Calculated properties

Q: What does DFT-r2SCAN give for MgCu₂SiO₃Se [Cm]?
A: The lowest optical-branch frequency at the BZ center (negative for an imaginary mode) is 46.60 cm⁻¹.

Task: estimate the DFT-r2SCAN result for Ru₄Al₃In₉ [P1] (+2.4% (001) biaxial strain, out-of-plane dimension fixed).
Answer: lowest optical-branch frequency at the BZ center (negative for an imaginary mode) 48.87 cm⁻¹

Task: estimate the DFT-r2SCAN result for InGa₆N₄Sb₃ [Cm].
Answer: theoretical band gap 0.00 eV

Q: What does PBEsol+SOC give for Fe₂Pt [Cmmm] (using the Fe₂Co cell parameters)?
A: The mean density of states in a window of roughly ±0.2 eV centred on EF is 1.175 states/eV per atom, the max. atomic spin moment ms is 2.341 μB and the max. abs. orbital moment on a single atom is 0.067 μB.

Task: estimate the PET-OMat-S (machine-learned potential) result for NbVNi₄ [Cmmm].
Answer: maximum zone-centre phonon frequency ω_max of the modelled cell 266.3 cm⁻¹

Q: What does vdW-DF3-opt2 give for BaSr₂ZnSi₂O₈ [P-3m1]?
A: The shear modulus (VRH average) is 53.21 GPa, the Young's modulus E in the Hill approximation is 137.4 GPa, the elastic stiffness constant C11 is 177.4 GPa, the elastic stiffness constant C12 is 79.76 GPa and the elastic stiffness constant C13 is 55.05 GPa.

Q: What does DFT-HSE06 give for MgZnSi₂P₄ [I-4]?
A: The atomic volume is 20.0 Å3/atom.

Q: What does BEEF-vdW give for indium monosulfide [R3m] (biaxial ε∥ = -1.2%, (0001) plane)?
A: The atomic volume is 28.7 Å3/atom.
In experiments on unstrained InS (Pnnm), the volume is 23.29 Å³/atom (diffraction).

Task: estimate the PET-OMAD-S (machine-learned potential) result for BaCaZn₂Ge₂ [P-3m1] (remark: without LO-TO splitting).
Answer: maximum zone-center phonon frequency (no LO-TO splitting) 217 cm⁻¹

Task: estimate the r2SCAN-L result for CsTiO₆Cl [P312] (biaxial ε∥ = -1.2%, (0001) plane).
Answer: atomic volume 15.3 Å3/atom

Q: What does r2SCAN+rVV10+SOC give for OsSi₄P₄ [P1] (under uniaxial strain of +3% in the [010] direction)?
A: The theoretical direct band gap is 1.989 eV.

Task: estimate the WC result for Zn₆SSe₂Te₃ [P3m1].
Answer: directionally averaged hole effective mass (harmonic mean) 0.253 m₀

Task: estimate the GFN1-xTB (tight binding) result for tungstenite (tungsten disulfide) [P6₃/mmc] (applied [0001]–[1-100] shear of +2.25%) (remark: doubtful: it relaxed to a cell whose proportions differ from the given one's by over 8%).
Answer: lowest optical-branch frequency at the BZ center (negative for an imaginary mode) 22.30 cm⁻¹

Q: What does PET-MAD-S 1.6 (machine-learned potential) give for PbCdSTe [R3m]?
A: The bulk modulus B0 is 23 GPa.

Task: estimate the BEEF-vdW result for RbKCaH₄ [I4mm].
Answer: electron band mass 0.85 m₀

Q: What does M05-2X give for Na₃BiS₄ [I-43m] (using the Na₃SbS₄ cell parameters)?
A: The theoretical direct band gap is 4.442 eV.

Q: What does DFT (LDA) give for V₂WGe₂Si₄ [C222]?
A: The ΔEf is -0.37 eV atom⁻¹.

Task: estimate the DFT-HSE06 result for SiGe₄C [P3m1] (under 4.5 GPa).
Answer: lowest optical-branch frequency at the BZ center (negative for an imaginary mode) 64.38 cm⁻¹

Q: What does DFT-r2SCAN give for BaSrO₄ [Cmmm] (biaxial ε∥ = +1%, (100) plane)?
A: The theoretical direct band gap is 3.085 eV.

Task: estimate the DFT-r2SCAN result for CdP4 [P21/c].
Answer: lowest optical-branch frequency at the BZ center (negative for an imaginary mode) 33.17 cm⁻¹, direction-averaged lattice contribution to the thermal conductivity at 300 K 1.200 W/(m·K) and orientation-averaged phonon thermal conductivity at 300 K for isotopically pure material 1.204 W/(m·K)

Task: estimate the DFT-PBEsol result for LuNi₂P₂ [P-3m1].
Answer: atomic volume 14.7 Å3/atom

Q: What does DD-r2SCANH+SOC give for BeZn₄SeTe₄ [Imm2]?
A: The theoretical band gap is 2.46 eV.

Q: What does BEEF-vdW give for SrSnSO₆ [P312] (remark: without LO-TO splitting)?
A: The maximum zone-center phonon frequency (no LO-TO splitting) is 709 cm⁻¹.

Task: estimate the DFT-PBEsol result for CaGaAlSe4 [Cmcm] (remark: doubtful).
Answer: total (electronic + ionic) dielectric constant 11.4